Simulation summary

tetragonal CeRuP (I4_1md)
functional: DFT-r2SCAN
calculated band gap: 0.00 eV

chalcopyrite AgAlSe2 (I-42d)
functional: HSEsol
calculated band gap: 2.24 eV
experimental value: band gap = 2.55 eV

Mn2CoGa (Ama2)
functional: DFT-r2SCAN
calculated band gap: 0.00 eV
experimental value: Mn2CoGa (F-43m): band gap = 0 eV (metallic, no gap)

Ca2Lu2O5 (C2/m)
functional: DFT-HSE06
calculated band gap: 5.50 eV